First-principles data

Within r2SCAN, indium(I) iodide (Cmcm, orthorhombic) (r2SCAN+rVV10 optimized structure) is found to have an ε∞ of 9.10. In experiments on InI (Cmcm), the electronic permittivity is 7.7.
Mn2BaSb2 (I4/mmm, tetragonal) was studied in PBE (remark: in its own antiferromagnetic order), where its net magnetization equals 0.00 μB/atom.
Within PBE+U, magnetoplumbite (lead hexaferrite) is found to have a volume of 11.2 Å3/atom. As measured, it has a volume of 10.44 Å³/atom (diffraction).
Be4Si2O9H2 (Cmc21, orthorhombic) was studied in r2SCAN0, where its elastic tensor component C33 equals 249 GPa, its elastic tensor component C44 equals 100 GPa and its elastic tensor component C66 equals 67.7 GPa.
Within SCAN, zinc telluride is found to have a volume of 28.2 Å3/atom. In experiments on it, the volume is 28.22 Å³/atom (diffraction).
cubic double perovskite barium magnesium tungstate was studied in B3LYP, where its formation energy equals -2.96 eV per atom.
ZnCr2O4 (Fd-3m) (on the r2SCAN+U structure) was studied in PBEsol with its own U and V, where its spin contribution to the Cr magnetic moment equals 2.49 Bohr magnetons.
orthoferrite YFeO3 was studied in PBE+U (remark: in its own antiferromagnetic order), where its net magnetization equals 0.00 μB/atom.
Within LDA, demicheleite-(Cl) (bismuth sulfochloride) is found to have an a-axis length of 7.572 Å, a length of lattice vector b of 3.930 Å and a c lattice constant of 9.702 Å. As measured, it has a = 7.7, b = 4, c = 9.87 Å (diffraction, on the paper's own axes).
Au3Tm (Pmmn, orthorhombic) was studied in HSE06, where its volume equals 19.3 Å3/atom. Experiment gives it a volume of 18.83 Å³/atom (diffraction).
Within BEEF-vdW, rhodium triantimonide (Im-3, cubic) is found to have an elastic tensor component C33 of 157 GPa, an elastic tensor component C44 of 42.8 GPa and an elastic tensor component C66 of 42.8 GPa.
calcium zinc oxysulfide (P63mc, hexagonal) was studied in r2SCAN+D3, where its formation energy equals -2.12 eV per atom.
Within r2SCAN+rVV10, KV4O10 (Cmcm) is found to have a formation energy of -2.58 eV per atom.
ilmenite (iron(II) titanate) was studied in vdW-DF2, under hydrostatic pressure, where its K0 equals 150 GPa. When it is measured, the bulk modulus is 177 GPa (ilmenite, isothermal, K' fixed at 4, high-pressure X-ray diffraction).
Within r2SCAN, Gd3Ga5O12 garnet is found to have a spin contribution to the Gd magnetic moment of 6.89 Bohr magnetons.
BaMn2P2 (I4/mmm) was studied in HSEsol, where its elastic tensor component C33 equals 91.1 GPa, its elastic tensor component C44 equals 27.8 GPa and its elastic tensor component C66 equals 43.0 GPa.